{"compound": "Co5Pd", "space_group": "R32", "system": "-2% uniaxial strain along [1-100]", "method": "BLYP", "magnetic moment [μB/atom]": 1.43}
{"compound": "TlCoSb", "space_group": "Pna21", "method": "DFT-PBE", "magnetic moment [μB/atom]": 0.00}
{"compound": "LiBaTiH6", "space_group": "F-43m", "method": "WC", "magnetic moment [μB/atom]": 0.11}
{"compound": "CoNi2Cu3", "space_group": "Pmmm", "system": "-3% uniaxial strain along [010]", "method": "SCAN", "magnetic moment [μB/atom]": 0.48}
{"compound": "SbVTe4", "space_group": "P63/mmc", "method": "PBE+D3(BJ)", "magnetic moment [μB/atom]": 0.19}
{"compound": "RuBiFe2O6", "space_group": "R3", "method": "DFT-PBEsol", "remark": "doubtful", "magnetic moment [μB/atom]": 0.10}
{"compound": "Ca2CoNi2Ge2", "space_group": "Pmma", "method": "DFT-PBE", "magnetic moment [μB/atom]": 0.00}
{"compound": "Al2RuFeO6", "space_group": "C2/m", "method": "DFT-PBEsol", "magnetic moment [μB/atom]": 0.27}
{"compound": "NiClI", "system": "isolated sheet, +0.5% biaxial strain in its plane", "method": "vdW-DF2", "magnetic moment [μB/atom]": 0.67}
{"compound": "CoMn3B2", "space_group": "Fmm2", "method": "DFT-PBE", "magnetic moment [μB/atom]": 0.48}
{"compound": "NiPtAu2", "space_group": "P-6m2", "system": "on the lattice of PdPtAu2", "method": "DFT-PBE", "magnetic moment [μB/atom]": 0.11}
{"compound": "NaMnBi", "space_group": "P4/nmm", "system": "+1.5% biaxial strain in the (110) plane", "method": "TASK", "magnetic moment [μB/atom]": 0.00}
{"compound": "Sr2FeO3Cl", "space_group": "P4/nmm", "system": "spins ferromagnetic", "method": "DFT-PBE", "magnetic moment [μB/atom]": 0.63}
{"compound": "Mn2PtPd5", "space_group": "P4/mmm", "system": "+1.6% biaxial strain in the (110) plane, other dimensions held", "method": "DFT-PBEsol", "magnetic moment [μB/atom]": 1.09}
{"compound": "FeNbTe4", "space_group": "P2/m", "system": "at 3 GPa", "method": "rev-vdW-DF2", "magnetic moment [μB/atom]": 0.09}
{"compound": "ordered Cr2S1.5Se1.5", "space_group": "R3", "system": "+0.8% uniaxial strain along [0001]", "method": "DFT-PBE", "magnetic moment [μB/atom]": 0.00}
{"compound": "EuAgAs", "space_group": "P63/mmc", "lab value": "saturation moment per atom 2.25 μB (single crystal, in a saturating field, along c, 2 K, dc magnetization at 9 T)", "method": "DFT-PBE", "magnetic moment [μB/atom]": 2.33}
{"compound": "LuAg2NiO4", "space_group": "C2/m", "method": "DFT-PBE", "magnetic moment [μB/atom]": 0.12}
{"compound": "CoCu", "space_group": "P-6m2", "system": "-1.6% biaxial strain in the (11-20) plane", "method": "DFT-PBEsol", "magnetic moment [μB/atom]": 0.79}
{"compound": "D022-ordered CrNi3", "system": "at 6 GPa", "method": "BLYP", "magnetic moment [μB/atom]": 0.33}
{"compound": "lanthanum vanadite", "space_group": "Pm-3m", "method": "MS2", "magnetic moment [μB/atom]": 0.40}
{"compound": "CaCu5-type LaCo5", "lab value": "saturation moment per atom 1.18 μB (CaCu5 type)", "method": "DFT-PBEsol", "magnetic moment [μB/atom]": 1.14}
{"compound": "Au2MnO3", "space_group": "Pmmn", "method": "PBE+U", "magnetic moment [μB/atom]": 0.00}
{"compound": "AgNi", "space_group": "P4/mmm", "system": "-2.4% uniaxial strain along [001]", "method": "DFT-r2SCAN", "magnetic moment [μB/atom]": 0.19}
{"compound": "LiFeGaF6", "space_group": "P321", "method": "DFT-r2SCAN", "magnetic moment [μB/atom]": 0.44}
{"compound": "Bi2RuFeO6", "space_group": "P4/mmm", "system": "at 8 GPa", "method": "DFT-PBE", "magnetic moment [μB/atom]": 0.47}
{"compound": "La2MnCoGa2", "space_group": "P4/nmm", "method": "DFT-PBE", "magnetic moment [μB/atom]": 0.00}
{"compound": "Rb2CoTe2O6", "space_group": "C2/m", "method": "DFT-r2SCAN", "magnetic moment [μB/atom]": 0.00}
{"compound": "Ni2Cu", "space_group": "I4/mmm", "method": "DFT-PBEsol", "magnetic moment [μB/atom]": 0.30}
{"compound": "HfZrTi2Se8", "space_group": "Pmm2", "method": "PW91", "magnetic moment [μB/atom]": 0.08}
{"compound": "gamma′-tetrairon nitride", "space_group": "Pm-3m", "system": "spins ferromagnetic", "lab value": "Fe4N (cubic, Pm-3m): saturation moment per atom 1.78 μB (low temperature)", "method": "DFT-PBEsol", "magnetic moment [μB/atom]": 1.96}
{"compound": "La2MnAlO6", "space_group": "P4/mmm", "system": "at 2.5 GPa", "method": "DFT-PBE", "remark": "doubtful", "magnetic moment [μB/atom]": 0.35}